{"formula": "Ti", "sg": "Fm-3m", "xc": "r2SCAN", "density of states within about 0.2 eV of the Fermi energy [states/eV per atom]": 1.576, "average vF [10⁵ m/s]": 3.472, "GH [GPa]": 39.69, "Young's modulus (Voigt–Reuss–Hill average) [GPa]": 106.7, "energy relative to hcp [meV atom⁻¹]": 71.09, "VRH Poisson's ratio": 0.344, "measured": "Ti (P63/mmc): Poisson's ratio = 0.321 (293 K); Ti (alpha, hcp, P63/mmc): shear modulus = 44 GPa (commercially pure); Ti (hcp, P63/mmc): Young's modulus = 117 GPa"}
{"formula": "NiPtCoFe", "sg": "Pmmm", "case": "+1.6% [001] uniaxial strain, lateral dimensions fixed", "xc": "PBEsol", "net magnetic moment μ [μ_B/atom]": 1.40, "measured": "unstrained Fe0.25Co0.25Ni0.25Pt0.25 (alloy, Fm-3m): saturation moment per atom = 1.456 μB (50 K, isothermal magnetization curve)"}
{"formula": "NbPb2BiO6", "sg": "Pmm2", "xc": "MS2", "me* [m₀]": 0.57}
{"formula": "TiHgO2Cl2", "sg": "Pmm2", "xc": "MS2", "theoretical lowest direct bandgap [eV]": 2.154}
{"formula": "VFe2Al", "sg": "Fm-3m", "xc": "SevenNet-l3i5 (machine-learned potential)", "ΔHf [eV atom⁻¹]": -0.47}
{"formula": "Pt2GeSi", "sg": "Pmc21", "xc": "PET-OMAD-S (machine-learned potential)", "ΔHf [eV atom⁻¹]": -0.61}
{"formula": "CuSnO2", "sg": "P4mm", "case": "at 2 GPa", "xc": "PBE+D3(BJ)", "bulk elastic modulus [GPa]": 58}
{"formula": "HgPb2S2Se", "sg": "P3m1", "xc": "PBE", "remark": "doubtful: the gap is so narrow that the bands may be inverted", "me* [m₀]": 0.21}
{"formula": "ferric antimonate (FeSbO4)", "sg": "Cmmm", "case": "+2.4% [010] uniaxial strain", "xc": "r2SCAN", "volume [Å³ per atom]": 11.3}
{"formula": "Ru3WO8", "sg": "Pmmm", "xc": "PET-MAD-S 1.6 (machine-learned potential)", "bulk elastic modulus [GPa]": 244}
{"formula": "Al3Cu", "sg": "R-3m", "case": "+0.5% equibiaxial strain in (11-20)", "xc": "PBE", "density of states within about 0.2 eV of the Fermi energy [states/eV per atom]": 0.358, "E_strained − E_unstrained [meV atom⁻¹]": 0.161}
{"formula": "NbYB4", "sg": "Pmmm", "xc": "PBEsol", "lattice constant a [Å]": 3.150, "b [Å]": 3.525, "c-axis lattice parameter [Å]": 5.521, "crystallographic density Dx [g/cc]": 6.095, "average nearest-neighbor distance [Å]": 2.033}
{"formula": "Al6N5P", "sg": "Cm", "xc": "MACE-MPA-0 (machine-learned potential)", "GH [GPa]": 83.80, "Young's modulus (Voigt–Reuss–Hill average) [GPa]": 214.2, "VRH Poisson's ratio": 0.278, "empirically predicted hardness HV [GPa]": 12.65, "polycrystalline longitudinal elastic wave velocity vl [km/s]": 9.537, "polycrystalline shear wave velocity [km/s]": 5.285}
{"formula": "SnHgAu2", "sg": "P-6m2", "xc": "PBE", "remark": "doubtful: it includes the strain energy of another functional's geometry", "ΔHf [eV atom⁻¹]": -0.04}
{"formula": "Sn5CdMg2O8", "sg": "Pm", "xc": "MACE-MPA-0+D3(BJ) (machine-learned potential)", "volume [Å³ per atom]": 17.1}
{"formula": "Pb3Se2Te", "sg": "C2/m", "case": "C2/m atomic arrangement", "xc": "GFN1-xTB (tight binding)", "volume [Å³ per atom]": 27.3}
{"formula": "CoW2Si", "sg": "F-43m", "xc": "PET-OMat-S (machine-learned potential)", "GH [GPa]": 55.65, "Young's modulus (Voigt–Reuss–Hill average) [GPa]": 155.1, "C11 [GPa]": 289.6, "C12 [GPa]": 219.5, "C44 [GPa]": 75.87, "VRH Poisson's ratio": 0.394}
{"formula": "t-elemental selenium", "xc": "HSE06@PBE", "theoretical lowest direct bandgap [eV]": 1.931, "measured": "smallest direct gap = 1.95 eV (at an unstated temperature)"}
{"formula": "lead zirconate titanate 50/50 (Pb2ZrTiO6)", "sg": "Pmm2", "case": "-2.25% (001) biaxial strain, out-of-plane dimension fixed", "xc": "rev-vdW-DF2", "remark": "doubtful", "reciprocal of the direction-averaged inverse hole effective mass [m₀]": 0.474}
{"formula": "Pt3Fe5", "sg": "Im-3m", "xc": "AM05", "density of states within about 0.2 eV of the Fermi energy [states/eV per atom]": 1.396, "electron spin polarization in an energy window around EF [%]": -78.95, "maximum local spin moment [Bohr magnetons]": 2.937}
{"formula": "rhombohedral germanium(II) selenide", "xc": "PET-OMat-S (machine-learned potential)", "bulk elastic modulus [GPa]": 35, "measured": "GeSe (Pnma): bulk modulus = 37.9 GPa"}
{"formula": "pyrite-type PtP2", "sg": "Pa-3", "case": "-1.5% biaxial strain in the (001) plane", "xc": "PBEsol", "volume [Å³ per atom]": 15.0, "measured": "unstrained PtP2 (Pa-3): volume = 15.40 Å³/atom (diffraction)"}
{"formula": "GaSc5N6", "sg": "P-6m2", "case": "+3% uniaxial strain along [0001], other dimensions held", "xc": "r2SCAN", "me* [m₀]": 0.59}
{"formula": "Ni8CoFe3", "sg": "Pmmm", "xc": "EAM (force field)", "min. optical phonon freq. at Γ (imag. as negative) [cm⁻¹]": 107.8}